Simulation summary

r²SCAN run on AuAlSn in P4/nmm finished: average QTAIM charge of Au = -2.18 e, average QTAIM charge of Al = 1.80 e, average QTAIM charge of Sn = 0.38 e
r2SCAN+rVV10 run on rhombohedral CrSiTe3 in R-3 finished: G-modulus = 19.3 GPa, Young's modulus E = 48.0 GPa, transverse contraction ratio = 0.24, ρ_calc = 5.51 g/cc, bulk modulus (K) = 24.6 GPa, universal anisotropy index A^U = 3.9 [experiment: density = 5.621 g/cm³ (hexagonal, calculated from X-ray cell), bulk modulus = 37 GPa]
r²SCAN run on LaMg4Ga2 in P42/mnm (remark: elastically unstable) finished: ρ_calc = 3.91 g/cc
r2SCAN+rVV10 run on Sc2PoS2 in Immm finished: average electron effective mass = 0.62 m0
r²SCAN run on tetragonal ScLaP in P4/nmm finished: modulus of the scandium nuclear quadrupole coupling e²Qq/h = 7.51 MHz, highest Sc NQR frequency = 1.61 MHz, EFG V_zz (P) = 1.42 ×10²¹ V/m², (V_xx − V_yy)/V_zz at the P site = 0.00
r²SCAN run on monoclinic V3LaO9 in P21/m finished: average electron effective mass = 3.10 m0
r2SCAN+rVV10 run on La3TiBi5 in P63/mcm finished: V/N = 29.5 Å³ per atom [experiment: volume = 29.26 Å³/atom (293 K, diffraction)]
r2SCAN+rVV10 run on triclinic C12H20Cl2PdS2 in P-1 finished: splitting of the top two valence bands = 0.14 eV
r²SCAN run on LiCaMgSiN3 in C2/m finished: average electron effective mass = 1.00 m0
r2SCAN+rVV10 run on tetragonal CsAlN4H8 in P4/n finished: EFG V_zz (Cs) = 5.93 ×10²¹ V/m², (V_xx − V_yy)/V_zz at the Cs site = 0.00, modulus of the cesium nuclear quadrupole coupling e²Qq/h = 0.492 MHz, highest Cs NQR frequency = 0.105 MHz, EFG V_zz (Al) = -0.89 ×10²¹ V/m², (V_xx − V_yy)/V_zz at the Al site = 0.00
r2SCAN+rVV10 run on monoclinic YLaCa2Se4 in P2/m finished: unscreened plasma energy of the conduction electrons = 4.04 eV, minimum unscreened plasma energy over polarizations = 3.37 eV, lowest plasmon energy ħω_pl = 1.93 eV, transparency window width above the plasmon energy = 0.00 eV, solar absorptance of an opaque sample = 59 %, T_lum (film thickness 10 nm) = 83 %
r²SCAN run on monoclinic CuCaTeO5 in C2/c finished: ρ_calc = 5.17 g/cc